{"formula": "B2 GdRh", "experiment": "formation enthalpy -140 kJ/mol (give or take 0.022, by direct synthesis calorimetry)", "xc": "GGA-PBE", "ΔH_f [eV/atom]": -0.77}
{"formula": "iron osmium chloride FeOsCl8", "sg": "Immm", "xc": "r2SCAN+U+rVV10", "ΔH_f [eV/atom]": -0.71}
{"formula": "Fe4RhP", "sg": "P-3m1", "xc": "r2SCAN meta-GGA", "ΔH_f [eV/atom]": -0.15}
{"formula": "lithium nickel scandium oxide Li4Ni3ScO8", "sg": "R-3m", "xc": "r2SCAN meta-GGA", "ΔH_f [eV/atom]": -1.93}
{"formula": "KSbO3", "sg": "Fd-3m", "xc": "HSE06 hybrid DFT", "ΔH_f [eV/atom]": -1.60}
{"formula": "Cs2Cd6O7", "sg": "P42/mnm", "xc": "r2SCAN meta-GGA", "ΔH_f [eV/atom]": -1.22}
{"formula": "lanthanum copper tin sulfide LaCuSnS3", "sg": "P21/m", "xc": "r2SCAN meta-GGA", "ΔH_f [eV/atom]": -1.25}
{"formula": "KNaPdTe2", "sg": "Pmmn", "xc": "r2SCAN meta-GGA", "ΔH_f [eV/atom]": -0.87}